With r²SCAN, we obtain for orthorhombic KLa2CuTeS3 (Cmcm) a formation enthalpy of -1.83 eV per atom.
In the lab, Na2O (Fm-3m) shows a formation enthalpy of -1.44 eV/atom (anti-fluorite, 298 K). Calculations on antifluorite sodium oxide with r2SCAN+rVV10 yield a formation enthalpy of -1.38 eV per atom.
With HSE06, we obtain for dolomite-type SrSn(BO3)2 a formation enthalpy of -2.50 eV per atom.
Calculations on GaTeI (P21/c) with rev-vdW-DF2 yield a formation enthalpy of -0.39 eV per atom.
In the lab, TiSb (P63/mmc) shows a formation enthalpy of -127 kJ/mol (give or take 0.025, at 298 K, by direct synthesis calorimetry). Calculations on NiAs-type titanium monoantimonide with r²SCAN yield a formation enthalpy of -0.57 eV per atom.
Calculations on TlSr2CaCu2O7 (P4/mmm) with r2SCAN+rVV10 yield a formation enthalpy of -1.94 eV per atom.
With GGA-PBEsol, we obtain for orthorhombic LaNi2ZnAl4 (Immm) a formation enthalpy of -0.55 eV per atom.
Calculations on TlInCl2 (C2/m) with vdW-DF-cx yield a formation enthalpy of -0.99 eV per atom.
With r²SCAN, we obtain for hexagonal ScNi4B (P6/mmm) a formation enthalpy of -0.45 eV per atom.
With r²SCAN, we obtain for tetragonal Au2Ga2Sb (I4/mmm) a formation enthalpy of -0.03 eV per atom.
With r2SCAN+rVV10, we obtain for orthorhombic InAl2N3 (Cmc2_1) a formation enthalpy of -1.17 eV per atom.
With r²SCAN, we obtain for Sr2(SeO3)(TeO3) (P21/m) a formation enthalpy of -2.05 eV per atom.
With r2SCAN+rVV10, we obtain for hexagonal YNi2Al3 (P6/mmm) a formation enthalpy of -0.65 eV per atom.
Calculations on monoclinic NiGe2S2 (P2_1/c) with r²SCAN yield a formation enthalpy of -0.31 eV per atom.
With r²SCAN, we obtain for cubic LiCoAlSi (F-43m) a formation enthalpy of -0.34 eV per atom.
With rev-vdW-DF2, we obtain for Ti2WS8 (Pm) a formation enthalpy of -1.01 eV per atom.